Computed values

InGa3SbP3 [R3m, #160] by WC (remark: doubtful: the gap is so narrow that the bands may be inverted) => hole mass (harmonic mean over directions) 0.285 m_e
AlCu [R-3m, #166], substitutional Sn impurity at the Al site, 1 in 16 by DFT (LDA) => density of states within about 0.4 eV of the Fermi level 0.325 states/eV per atom
Ta2O5 [Pmmn, #59], (010) surface, 6.6 Å film by DFT-PBEsol => calculated smallest direct gap 2.595 eV; vs observed: bulk Ta2O5 (Amm2): band gap 4.0 eV (powder, diffuse reflectance)
In3GaAlP5 [Imm2, #44] by DFT-PBEsol => lowest optical phonon at the zone centre (negative if imaginary) 55.60 cm⁻¹
RhPt [P4/mmm, #123], (110) surface, 7.7 Å film by DFT (LDA) => density of states within about 0.2 eV of the Fermi level 1.628 states/eV per atom
Pt3S2Se4 [P-3m1, #164] by PBE+D3(BJ) => lattice constant a 3.706 Å, lattice constant c 14.32 Å
Ge2Sb2S5 [P-3m1, #164], ultrathin sheet, 2 layers by rev-vdW-DF2 => electron affinity 5.1 eV
MgZnSe2 [P6_3mc, #186], (10-10) surface, 7.1 Å film by DFT-PBEsol => ionization energy 5.9 eV